Simulation summary

GGA-PBEsol gives FeSrO6I(11-20) surface (space group P312, no. 149) (d_slab = 10.4 Å) (remark: not the ground state) an ionization energy of 5.95 eV.
r²SCAN gives a (100)-oriented surface of strontium palladium gold arsenide SrPdAuAs2 (space group P4/nmm, no. 129) (d_slab = 4.5 Å) a surface energy of 0.68 J/m².
GGA-PBEsol gives Al substituting for Sc (site 1 of 2) in Sc6SnSe5 (space group C2/m) (1 in 24) a substitution energy of 2.37 eV.
LDA gives a (110)-oriented surface of Hf-Ag-Cu-In compound HfAgCuIn (space group F-43m, no. 216) (d_slab = 13.8 Å) (remark: doubtful: it includes the strain energy of another functional's geometry) a surface energy of 1.65 J/m².
r²SCAN predicts that a thin film exposing the (110) face of Nb-Rh-Al compound NbRh2Al3 (around 8 Å in thickness, indices relative to the ordered structure's axes, outermost Al exchanged for Ti) has a work function of 4.61 eV.
GGA-PBEsol gives a (110)-oriented surface of Mo-Pt compound MoPt8 (space group I4/mmm, no. 139) (d_slab = 11.8 Å) a calculated band gap of 0.00 eV.
WC predicts that γ-ZrH (space group P42/mmc) has a calculated band gap of 0.00 eV.
r²SCAN+rVV10 predicts that Mn incorporated on the Fe sublattice in strontium ruthenium iron oxide SrRuFeO6 (space group P312, no. 149) (substituted fraction x = 1/6) has a substitution energy of -1.67 eV.
v2-sregTM gives Ca3Zn5Ru2O12 (space group R32) a magnetic moment of 0.18 μB per atom.
HSE predicts that a neutral Ni vacancy in magnesium rhodium nickel boride Mg2Rh5NiB2 (space group P4/mbm, no. 127) (40-atom host supercell) has a density of states within about 0.4 eV of the Fermi level of 0.290 states/eV per atom, a spin polarisation near the Fermi level of -6.78 % and a largest spin moment on one atom of 1.365 μB.
HSE gives ilmenite-type SnZnO3(10-11) surface (d_slab = 17.5 Å) a calculated band gap of 3.03 eV. When bulk SnZnO3 (R-3) is measured, the band gap is 3.7 eV (powder, optical absorption).
OFR2 gives the Ni-Au-Zn compound Ni4AuZn3 (space group Pmma, no. 51) a density of states within about 0.4 eV of the Fermi level of 0.621 states/eV per atom.